Calculated properties

HfAlSi in Fdd2, no. 43 was studied in PBEsol, where its volume equals 16.9 Å³ per atom.

Within r2SCAN, ordered Ba<sub>2</sub>Sn<sub>0.5</sub>Si<sub>0.5</sub>S<sub>4</sub> in Pm, no. 6 is found to have a mean high-frequency relative permittivity of 4.493 and a directionally averaged long-wavelength refractive index of 2.120.

In the lab, Ba2ZrO4 (I4/mmm) at ambient pressure shows a volume of 17.16 Å³/atom (diffraction). Within PBEsol, K2NiF4-type Ba<sub>2</sub>ZrO<sub>4</sub> (under 6 GPa pressure) is found to have a volume of 15.8 Å³ per atom.

ordered AgCd<sub>0.5</sub>Zn<sub>1.5</sub>GaS<sub>4</sub> in P1, no. 1 was studied in r²SCAN+SOC, where its calculated energy band gap equals 1.99 eV.

Within LDA, AlBiSe in P2<sub>1</sub>/m, no. 11 (uniaxial ε_[010] = +2.4%, ε<sub>⊥</sub> = 0) is found to have a lowest optical phonon frequency at Γ (imaginary shown as negative) of 49.27 cm⁻¹.

Within PET-OMat-S (machine-learned potential), Zr<sub>6</sub>NiIn<sub>2</sub> in P-62m, no. 189 is found to have a volume of 21.6 Å³ per atom.

Within r²SCAN+D3(BJ)-ATM, CsScS2O8 in P-3m1 (remark: without LO-TO splitting) is found to have an ω<sub>max</sub>(Γ) of 1293 cm⁻¹.

Ca<sub>3</sub>Cd<sub>2</sub>Se<sub>4</sub>Te in Cm, no. 8 was studied in r²SCAN+D3(BJ) (remark: doubtful: it includes the strain energy of another functional's geometry), where its Ca<sub>5</sub>Se<sub>4</sub>Te–Cd<sub>5</sub>Se<sub>4</sub>Te mixing energy (I4/m endmembers as reference) equals 15.57 meV per atom.

Within r2SCAN, BaZnGa in P-6m2 is found to have a mass density of 5.269 g/cc, a mean nearest-neighbour (NN) spacing of 2.892 Å, a lattice parameter a of 4.384 Å, a unit-cell parameter c of 5.157 Å and an average nearest-neighbor distance at the 3-coordinate Zn site of 2.531 Å.

BaSrSeSO<sub>8</sub> in P3m1, no. 156 was studied in r2SCAN, where its lowest optical phonon frequency at Γ (imaginary shown as negative) equals -67.70 cm⁻¹, its mean high-frequency relative permittivity equals 2.438, its directionally averaged long-wavelength refractive index equals 1.561 and its refractive index difference n<sub>e</sub> − n<sub>o</sub> equals -0.021.

ordered Cs<sub>1.5</sub>Rb<sub>1.5</sub>AuBr<sub>2</sub> in C2/m, no. 12 was studied in MACE-MPA-0 (machine-learned potential), where its G<sub>VRH</sub> equals 5.46 GPa, its E<sub>VRH</sub> equals 14.04 GPa, its maximum phonon frequency at Γ (simulation cell) equals 89.37 cm⁻¹, its Rb<sub>3</sub>AuBr<sub>2</sub>–Cs<sub>3</sub>AuBr<sub>2</sub> mixing energy (Immm endmembers as reference) equals 5.447 meV per atom, its Hill-averaged Poisson ratio equals 0.286 and its longitudinal sound velocity v<sub>l</sub> (polycrystalline) equals 2.094 km/s.

Ba<sub>2</sub>CaTe<sub>3</sub> in P-3m1, no. 164 was studied in HSE06, where its calculated energy band gap equals 2.23 eV.

Within LDA, fluorite-type PtIn<sub>2</sub> ((111)-plane biaxial strain: -2.4%) (remark: without LO-TO splitting) is found to have an ω<sub>max</sub>(Γ) of 159 cm⁻¹.

MoNiCu<sub>2</sub> in P4mm, no. 99 was studied in PBEsol (remark: without LO-TO splitting), where its ω<sub>max</sub>(Γ) equals 276 cm⁻¹.

Within HSE06, Sc2InBN4 in R3m is found to have a calculated lowest direct bandgap of 2.290 eV.

Sr<sub>2</sub>Li<sub>2</sub>HfSe<sub>5</sub> in C2/m, no. 12 (-1.5% biaxial strain in (001), no Poisson relaxation) was studied in PBEsol (remark: without LO-TO splitting), where its ω<sub>max</sub>(Γ) equals 443 cm⁻¹.

When PtSi (Pnma) is measured, the volume is 14.79 Å³/atom (diffraction). MnP-type platinum silicide was studied in r²SCAN+SOC, where its volume equals 15.0 Å³ per atom.

ordered Zr<sub>3</sub>Se<sub>1.5</sub>S<sub>0.5</sub> in Amm2, no. 38 was studied in r²SCAN+D3(BJ), where its volume equals 20.9 Å³ per atom.

Within MVS, strontium metavanadate in C2/m, no. 12 (remark: doubtful) is found to have an electron effective mass of 6.31 m₀.

Experimentally, PtCoO2 (R-3m) has a = 2.823, c = 17.808 Å (delafossite, hexagonal setting, powder XRD). PtCoO<sub>2</sub> delafossite was studied in r2SCAN, where its lattice parameter a equals 2.825 Å, its unit-cell parameter c equals 17.85 Å, its mass density equals 11.55 g/cc, its mean nearest-neighbour (NN) spacing equals 1.924 Å, its minimum first-shell distance around Co equals 1.898 Å and its largest Co–ligand distance in the first coordination shell equals 1.898 Å.

Within PBEsol, Ca<sub>3</sub>GeF<sub>2</sub> in Cmcm, no. 63 (remark: doubtful) is found to have an electron effective mass of 0.18 m₀.

CaLa<sub>2</sub>TiO<sub>6</sub> in C2/m, no. 12 was studied in r2SCAN, where its electron effective mass equals 1.58 m₀.

ZnHfO<sub>3</sub> in R-3, no. 148 was studied in r2SCAN, where its electron effective mass equals 0.41 m₀.

Within HSE06, Ta<sub>3</sub>PtN in Pmmm, no. 47 (with the lattice vectors of V<sub>3</sub>PtN) is found to have a calculated energy band gap of 0.00 eV.